Computed values

Q: What does DFT (PBEsol) give for BaHfSiCl (R3m)?
A: The formation energy from the elements is -0.93 eV atom⁻¹.

Task: estimate the SevenNet-l3i5 (machine-learned potential) result for Pb$_2$BiNbO$_6$ (#123).
Answer: volume 15.6 Å^3/atom

Task: estimate the DFT (PBE) result for Ba2FeTaO6 (P4/mmm).
Answer: net spin moment 0.42 Bohr magnetons per atom

Task: estimate the WC result for Cu$_2$MnSnS$_4$ (#42).
Answer: volume 20.0 Å^3/atom

Task: estimate the MEAM (force field) result for FePd (#166).
Answer: B$_0$ 169 GPa

Task: estimate the DFT (PBE) result for CoNi$_2$WO$_6$ (#146) (at 6 GPa).
Answer: unit-cell parameter a 4.999 Å, c 14.00 Å, calculated density 7.501 g/cm^3, average nearest-neighbor distance ⟨d$_{NN}$⟩ 1.944 Å, shortest center-to-vertex distance in the W coordination polyhedron 1.895 Å and d$_{max}$ from W to its first coordination shell 2.005 Å

Task: estimate the mBJ result for Pb$_2$ZrSnO$_6$ (#123).
Answer: harmonic average of the effective mass of holes over crystal directions 0.634 m_e

Task: estimate the DFT (PBE) result for a sheet of BiSbTe$_3$.
Answer: conduction-band effective mass 0.09 m_e

Task: estimate the r2SCAN meta-GGA result for RbTaO$_3$ (#38) (remark: doubtful).
Answer: harmonic average of the effective mass of holes over crystal directions 1.490 m_e

Task: estimate the GW (G0W0 from PBE) result for NaMgAs (#129) (-2.25% biaxial strain in the (001) plane, other dimensions held).
Answer: computed electronic band gap 1.86 eV

Q: What does DFT (PBEsol) give for FeNiB2 (Amm2) (remark: doubtful: it includes the strain energy of another functional's geometry)?
A: The formation energy from the elements is -0.39 eV atom⁻¹.

Q: What does r2SCAN meta-GGA give for MnP-type IrSi (remark: doubtful: it includes the strain energy of another functional's geometry)?
A: The formation energy from the elements is -0.73 eV atom⁻¹.
Experiment gives it a formation enthalpy of -128.8 kJ/mol (powder, high-temperature direct synthesis calorimetry).

Task: estimate the DFT (PBEsol) result for Li$_4$Ti$_2$SiGeO$_{10}$ (#115).
Answer: computed E$_g$ (direct) 3.752 eV

Task: estimate the DFT (PBE) result for LiNbO3 (C2/m) (-1% biaxial strain in the (001) plane).
Answer: strain energy E$_s$ 1.928 meV per atom and direction-averaged in-plane stress σ$_{ip}$ (positive for tension) -2.223 GPa

Q: What does DFT (PBEsol) give for murashkoite (FeP)?
A: The maximum spin magnetic moment on a single atom is 0.580 μB.
Experimentally, FeP (Pnma) has an ordered moment of 0.46 μB (for Fe, 4.2 K, Fe I site).

Task: estimate the r2SCAN meta-GGA result for YSc$_2$InN$_4$ (#10) (+2.4% biaxial strain in the (001) plane).
Answer: volume 13.0 Å^3/atom